First-principles data

lithium aluminum titanium oxide LiAlTiO4 (Imma, no. 74); Boltzmann equation in r²SCAN+U+rVV10; share of the lattice thermal conductivity that is tunnelling between modes at 300 K by the Boltzmann equation in r2SCAN+U 8.14 %; lattice thermal conductivity in its worst direction at 300 K by the Boltzmann equation in r2SCAN+U 7.58 W/(m K); ratio of the best direction's lattice thermal conductivity to the worst's at 300 K by the Boltzmann equation in r2SCAN+U 1.83; mean width of the phonons, as a share of their frequency, at 300 K by the Boltzmann equation in r2SCAN+U 2.85 %; mean lattice thermal conductivity in r2SCAN+U with dispersion forces at 300 K 9.95 W/(m K)
Cd3SeS2 (Fdd2); strained cells' stresses (r²SCAN+rVV10); longitudinal modulus, as AMSET was given it 81 GPa
CuGeSiP3 (Cc, no. 9); r²SCAN+rVV10; shear modulus 62 GPa; Young's modulus 155 GPa
erbium bismuth chloride ErBiCl6 (C2, no. 5); r²SCAN+rVV10; volume 30.0 Å³ per atom
La4Pd5Cu2 intermetallic (P2/m, no. 10); DFT (r2SCAN); bulk modulus 83 GPa
barium titanium oxide BaTi4O9 (Pmmn, no. 59); r²SCANh (remark: without LO-TO splitting); highest zone-center phonon frequency 900 cm⁻¹ [experimental value: highest zone-centre phonon = 847 cm⁻¹ (polycrystal, 295 K, Raman)]
copper nickel selenide CuNi4Se8 (F-43m, no. 216), (100) surface plane; DFT (r2SCAN); surface energy 0.33 J/m²
hafnium niobium carbide Hf2Nb2C3 (R-3m, no. 166); DFT (r2SCAN); density 10.40 g/cm³; energy above competing phases 8 meV/atom; cohesive energy 7.80 eV/atom; states at Fermi level 0.24 per eV per atom